First-principles data

| compound | space group | system | method | remark | result | measured |
|---|---|---|---|---|---|---|
| Y2Cr2Si3 | C2/m | - | r2SCAN | - | E_form -0.21 eV atom⁻¹ | - |
| MgAg2SnS4 | I222 | - | r2SCAN | - | conduction-band effective mass 0.39 m₀ | - |
| Sc6CrIr5 | Immm | external pressure of 6 GPa | r2SCAN | - | density of states N(E) averaged over approximately EF ± 0.4 eV 0.310 states/eV per atom; spin polarization near EF 15.19 %; maximum local spin moment 3.539 Bohr magnetons | - |
| 4H-SiC | P63mc | starting from P63mc structure 2 | r2SCAN | - | volume 10.3 Å3/atom | SiC (R3m): volume 10.33 Å³/atom (diffraction) |
| LaMn2SiN | Cmcm | - | MS1 | - | volume 15.7 Å3/atom | - |
| Na2SnMoN4 | I-4 | - | HSE06 | - | volume 15.5 Å3/atom | - |
| Ti6ZnSn | P4/mmm | ε_[001] = -3%, uniaxial | MACE-MPA-0 (machine-learned potential) | - | strain energy 1.775 meV per atom; σ_uniaxial (tensile > 0) -1.046 GPa | - |
| Au2GaSn2 | Cmc21 | - | OFR2 | doubtful: it includes the strain energy of another functional's geometry | E_form -0.12 eV atom⁻¹ | - |
| Li3BiO4 | I-43m | - | SevenNet-0 (machine-learned potential) | - | volume 10.8 Å3/atom | - |
| K3AlF6 | Fm-3m | relaxed from Immm | PBEsol+D3(BJ) | - | volume 15.0 Å3/atom | - |
| Mn2CoN | P-6m2 | - | PBEsol | - | E_form -0.29 eV atom⁻¹ | - |
| NS3F | Pc | - | HSE06+D3 | - | mass density 2.033 g/cm³; avg. NN distance rNN 1.659 Å; lattice constant a 5.365 Å; length of lattice vector b 6.345 Å; unit-cell parameter c 7.802 Å; angle between the a and c axes of the conventional cell 127.4 deg | - |
| C15Bi2O15W3 | P-1 | external pressure of 2 GPa | rVV10 | doubtful: the cell isn't fully relaxed; without LO-TO splitting | maximum zone-center phonon frequency (no LO-TO splitting) 2050 cm-1 | - |
| BaAg2SbSi | I4mm | - | LDA | - | density of states N(E) averaged over approximately EF ± 0.2 eV 0.273 states/eV per atom | - |
| Mn2CoSi3 | Cmmm | ε_[100] = +4.5%, uniaxial | PBEsol | - | volume 13.3 Å3/atom | - |
| NbMnC | P-62m | - | LDA | - | density of states N(E) averaged over approximately EF ± 0.2 eV 0.605 states/eV per atom | - |
| C2HgN2 | I-42d | external pressure of 4 GPa | HSE06+D3 | - | theoretical band gap 5.84 eV | - |
| GeS2 | Fd-3m | - | GW (G0W0 from HSE06) | - | theoretical band gap 1.50 eV | GeS2 (phase not stated): band gap 3.4 eV |
| Cd5MgS3Te3 | Cm | - | mTASK | - | theoretical direct gap Eg,dir 2.276 eV | - |
| hexagonal WSi2 | - | uniaxial [1-100] strain of +1.6%, laterally clamped | r2SCAN | doubtful: the gap is so narrow that the bands may be crossed or inverted | theoretical band gap 0.10 eV | WSi2 (hexagonal, P6222): band gap 0.4 eV (film, thermal gap from intrinsic region above 800 K, metastable phase, sheet resistivity vs temperature) |
| Nb2MoAl12 | Cm | ε_[010] = +1%, uniaxial | r2SCAN | - | theoretical band gap 0.00 eV | - |
| CaB2O4 | I4/m | - | RPA@r2SCAN | - | E_form -2.80 eV atom⁻¹ | CaB2O4 (Pbcn): formation enthalpy -2030.9 kJ/mol (single crystal, 298 K) |
| Mg2Zr2Mn | I4/mmm | ε_[110] = -3%, uniaxial | PBEsol+DMFT | - | largest local d moment surviving at long times in the paramagnet 0.258 Bohr magnetons; max. d-shell μ_inst 1.859 Bohr magnetons; quasiparticle mass enhancement 1.109 | - |
| Mg3Cd2Zn3O8 | Cm | external pressure of 12 GPa | r2SCAN | - | volume 11.9 Å3/atom | - |
| Mn2CoGe | F-43m | - | rev-vdW-DF2+SOC | doubtful | theoretical band gap 0.00 eV | - |
| Rb2AgBiF6 | Fm-3m | in the unit cell of Rb2AgYF6 | LDA | - | theoretical direct gap Eg,dir 3.038 eV | - |
| V3FeAl2C2 | P3m1 | -2% biaxial strain in the (0001) plane | r2SCAN | - | perpendicular strain ε⊥ along the (0001) normal 1.281 % | - |
| ZrGaNi6 | P4/mmm | - | HSE06 | without LO-TO splitting | maximum zone-center phonon frequency (no LO-TO splitting) 256 cm-1 | - |
| Ca3Cd2AsP3 | Cm | - | PBEsol | - | volume 22.0 Å3/atom | - |
| Hg2MgSSe2 | P-3m1 | in the unit cell of Cd2MgSSe2 | PET-MAD-S 1.6 (machine-learned potential) | - | elastic modulus C11 107.1 GPa; elastic modulus C12 60.56 GPa; elastic modulus C13 58.77 GPa; elastic modulus C33 112.2 GPa; elastic modulus C44 -3.02 GPa | - |
| LaYBi2 | P4/mmm | - | r2SCAN | - | elastic modulus C33 129.5 GPa; elastic modulus C44 21.76 GPa; Poisson's ratio (Voigt–Reuss–Hill average) 0.250; longitudinal acoustic velocity (polycrystalline average) 3.526 km/s; vt (polycrystal) 2.035 km/s; θD from elastic constants 206.9 K | - |
| Fe3CoPdMn | P3m1 | external pressure of 10 GPa | r2SCAN | - | volume 12.0 Å3/atom | - |